DFT results

According to PET-OMAD-S (machine-learned potential), Hg5MgSe5Te (Pmm2, #25) has a lowest optical-branch frequency at the BZ center (negative for an imaginary mode) of 13.25 cm-1.
At the LDA (VWN) level, Mn2PtPdNi2 (P4/mmm, #123) (at p = 4 GPa) shows an average DOS within approximately ±0.2 eV of the Fermi level of 1.260 states/eV per atom, a spin polarization near the Fermi level of -3.79 % and a maximum spin magnetic moment on a single atom of 3.322 μ_B.
At the HISS level, Mn2Al3Ga3 (P2/m, #10) shows a net spin moment of 0.8 Bohr magnetons per atom.
At the r2SCAN+D3(BJ) level, Nb2CSe2 (P-3m1) shows a calculated band-gap energy of 0.0 eV.
According to PET-OMAD-S (machine-learned potential), Ta7Li6 (R-3m) has an elastic stiffness c44 of 28.89 GPa, a ν_VRH of 0.364, a v_L (polycrystal) of 3.534 km s⁻¹, a transverse acoustic velocity v_T in polycrystalline form of 1.633 km s⁻¹ and a Debye temperature Θ_D from the average sound velocity of 220.0 K.
According to DFT (PBEsol), BaSiOSe2 (P212121, #19) (at the lattice parameters of SrSiOSe2) has a K_0 of 49 GPa.
At the r2SCANh level, Mg4Nb2Se9 (P63/m, #176) shows a calculated minimum direct energy gap of 1.931 eV.
At the BEEF-vdW level, Zr2MnRh (Cmmm, #65) shows a formation energy per atom of -0.5 eV/atom.
According to rigid-ion Morse (force field), Ba2TiSnO6 (P4/mmm, #123) (uniaxially strained by +0.75% along [001]) has an atomic volume of 13 Å3/atom.
According to r2SCAN+D3(BJ), fcc argon (Fm-3m, #225) has a calculated minimum direct energy gap of 9.582 eV. Experimentally, it has a band gap of 14.2 eV (exciton series limit in absorption and reflection).
At the DFT (PBEsol) level, MnPt4Ni4 (I4/mmm) shows an atomic volume of 13 Å3/atom.
According to HSE06 hybrid DFT, bismuth sulphide (P31c, #159) ((0001) plane strained biaxially by +0.8%) has an atomic volume of 27 Å3/atom. In experiments on unstrained Bi2S3 (Pnma), the volume is 24.91 Å³/atom (diffraction).
At the SevenNet-0 (machine-learned potential) level, CaInAsSe (R3m) (remark: without LO-TO splitting) shows a highest phonon wavenumber at q = 0 (without LO–TO splitting) of 198 cm-1.
According to PET-OMat-S (machine-learned potential), Pb3HgTe4 (C2/c, #15) (P1-ordered, unlike-pair fraction 42%) has a K_0 of 22 GPa.
At the DFT-LDA level, YAgO2 (R-3m, #166) shows an electron effective mass m* of 0.59 m0.
According to DFT (PBEsol), Ca3GeSe4 (P4/mmm, #123) (remark: without LO-TO splitting) has a highest phonon wavenumber at q = 0 (without LO–TO splitting) of 212 cm-1.